Simulation summary

| compound | symmetry | system | functional | result | experiment |
|---|---|---|---|---|---|
| YInTe2 | R-3m | - | HSE06 | magnetic moment 0.0 μB/atom | - |
| TiSc$_2$N$_3$ | No. 139 | (1 1 0) face | r²SCAN | work function 2.4 eV | - |
| LaCrO4Cl | C2/m, No. 12 | - | r²SCAN+U | volume 18 Å³/atom | - |
| ordered Mg$_{0.2}$Zn$_{0.8}$S | No. 156 | - | Boltzmann equation in r²SCAN | ratio of the lattice thermal conductivity in r2SCAN at 300 K in the best direction to that in the worst 1.76; lattice thermal conductivity in r2SCAN at 300 K in the worst direction 13.04 W/(m K); mean width of the phonons, as a share of their frequency, in r2SCAN at 300 K 1.7 %; mean lattice thermal conductivity at 300 K by the Boltzmann equation in r2SCAN 19.60 W/(m K) | - |
| X2-Sc$_2$SiO$_5$ | - | - | r²SCAN | density 3.51 g/cm³; energy above competing phases 15 meV/atom; cohesive energy 6.92 eV/atom | density 3.49 g/cm³ |
| Fe$_2$Zr$_4$N | No. 227 | - | r²SCAN | magnetic moment 0.0 μB/atom | - |
| InMgON | No. 29 | - | HSE06 | magnetic moment 0.0 μB/atom | - |
| Sr2PbO4-type SnCd$_2$O$_4$ | - | - | r²SCAN | volume 13 Å³/atom | volume 12.51 Å³/atom (diffraction) |
| BiCa$_2$O$_4$ | No. 55 | - | r²SCAN, with independent particles | film's extinction coefficient k at 248 nm 0.61; film's refractive index n at 248 nm 2.43 | - |
| AlFe$_3$Mn$_4$ | No. 166 | - | r²SCAN | bulk modulus 73 GPa | - |
| WHg$_3$O$_6$ | No. 2 | - | r²SCAN+rVV10 | formation energy -1.2 eV/atom | - |
| GaTiO3 | P-31m | - | HSE06 | calculated least direct gap 3.38 eV | - |